formula & symmetry & system & method & formation energy [eV/atom] & lab value \\
\hline
CoUC & P4_2/mmc, tetragonal & - & DFT-r2SCAN & -0.1 & - \\
Ga3NiLa & Pmma, orthorhombic & no spin & DFT-r2SCAN & -0.6 & - \\
MgZnGa4Te8 & P-4 & - & DFT-r2SCAN & -0.5 & - \\
MgV2O6H2 & Pnma, orthorhombic & - & DFT-r2SCAN & -2.3 & - \\
ilmenite-type ZnSnO3 & R-3 & - & DFT-r2SCAN & -1.7 & - \\
CaCs7Te5F23 & P-1, triclinic & - & r2SCAN+rVV10 & -2.6 & - \\
Nb3LuO6 & P6_3/mcm, hexagonal & - & DFT-r2SCAN & -3.0 & - \\
AlInSi2Se4S2 & P1, triclinic & - & r2SCAN+rVV10 & -0.7 & - \\
Ra2Ba2O7 & P2/m, monoclinic & - & r2SCAN+rVV10 & -2.2 & - \\
Ta3InC2 & P63/mmc & - & DFT-r2SCAN & -0.6 & - \\
NiFeTi2 & Fm-3m, cubic & - & DFT-r2SCAN & -0.3 & NiFeTi2 (alloy, Pm-3m): formation enthalpy = -136.8 kJ/mol, or -0.3545 eV/atom (300 K, solution calorimetry in liquid Al) \\
MgPbI4 & P2/m, monoclinic & - & r2SCAN+rVV10 & -1.0 & - \\
CsMg2RhSb3O12H & P-1, triclinic & - & DFT-r2SCAN & -1.8 & - \\
EuZn7Ni8C32N32 & C2, monoclinic & - & DFT-r2SCAN & 0.1 & - \\
Li2YGe2 & I4/mmm & - & DFT-r2SCAN & -0.7 & - \\
pyrochlore Ir2La2O7 & - & - & DFT-r2SCAN & -2.2 & - \\
NiCd21Se22 & P-1, triclinic & - & DFT-HSE06 & -0.6 & - \\
Cs3Hf6Zr4C5O10 & Cmcm & - & DFT-r2SCAN & -2.4 & - \\
WO5C & P4/n, tetragonal & no spin & r2SCAN+U+rVV10 & -1.7 & - \\
SnZrSr2Si2O10 & P2_1/c, monoclinic & - & DFT-HSE06 & -2.9 & - \\
D019 Ir3W & - & - & r2SCAN+rVV10 & -0.4 & - \\
CuBi2YO4Br2 & I-4m2, tetragonal & - & DFT-HSE06 & -1.7 & - \\
Zn3La5P3O5Br2 & P4/nmm, tetragonal & - & r2SCAN+rVV10 & -2.5 & - \\
KCaYP2O8 & P6_4, hexagonal & - & DFT-r2SCAN & -3.1 & - \\
Pt4U2Cs & Immm, orthorhombic & - & DFT-r2SCAN & -0.5 & - \\
TiRb2F6 & P-3m1, trigonal & - & r2SCAN+U+rVV10 & -3.5 & - \\
Ca5Ba3Na2B6N12 & P-1, triclinic & - & DFT-r2SCAN & -1.2 & - \\
WS2 & P31m & - & r2SCAN+D4 & -0.7 & WS2 (P63/mmc): formation enthalpy = -259.4 kJ/mol (thermochemical tables) \\
CoFe2B3 & P-1, triclinic & - & DFT-r2SCAN & -0.2 & - \\
SnAu2MgO4 & C2/c, monoclinic & - & DFT-r2SCAN & -1.5 & - \\
Ca3NF3 & Pm-3m, cubic & - & r2SCAN+rVV10 & -3.1 & - \\
PaLaO4 & Fd-3m, cubic & - & DFT-r2SCAN & -4.0 & - \\